Computed values

orthorhombic InMgNiSc$_{2}$ (space group #63) by HSE12s → volume per atom 19.9 Å^3/atom
tetragonal FeGe$_{2}$LaMn (space group #119) by PBEsol → volume per atom 17.2 Å^3/atom
hexagonal InS$_{2}$Ta (space group #187), uniaxially strained by +2.4% along [0001] by r2SCAN → volume per atom 21.4 Å^3/atom
tetragonal SiSrY (space group #139) by r2SCAN+SOC → volume per atom 30.1 Å^3/atom
monoclinic CoLi$_{2}$O$_{4}$Sn (space group #10) by MACE-MPA-0 (machine-learned potential) → volume per atom 10.3 Å^3/atom
orthorhombic CaO$_{3}$Ta (space group #74) by MACE-MPA-0 (machine-learned potential) → volume per atom 12.6 Å^3/atom
orthorhombic AgCuFr$_{2}$Se$_{4}$Ti (space group #21) by HISS+SOC → volume per atom 30.6 Å^3/atom
tetragonal CsKMg$_{4}$P$_{4}$Rb$_{2}$ (space group #107) by HSE06 → volume per atom 27.1 Å^3/atom
tetragonal ordered Mg$_{0.25}$Zn$_{0.75}$O (space group #115), biaxially strained by +2% in the (001) plane by r2SCAN → volume per atom 11.9 Å^3/atom
trigonal C$_{4}$Nb$_{2}$SiTi (space group #156), uniaxially strained by +2.4% along [11$\bar{2}$0] by HSE06 → volume per atom 12.8 Å^3/atom
ilmenite-type zinc metasilicate by HSE03 → volume per atom 9.0 Å^3/atom; vs measured: ZnSiO3 (C2/c): volume 11.05 Å³/atom (diffraction)
tetragonal Al$_{3}$GaGd (space group #107) by HSE03 → volume per atom 19.7 Å^3/atom
monoclinic AlO$_{6}$ScY$_{2}$ (space group #12) by MACE-MPA-0 (machine-learned potential) → volume per atom 11.6 Å^3/atom
tetragonal ordered Ti$_{0.5}$Zr$_{0.5}$ (space group #139) by r2SCAN → volume per atom 20.1 Å^3/atom
orthorhombic ordered Mg$_{0.5}$Cd$_{0.5}$O (space group #59) by PBEsol → volume per atom 11.3 Å^3/atom
cubic AgCs$_{2}$F$_{6}$Pb (space group #225) by r2SCAN → volume per atom 19.6 Å^3/atom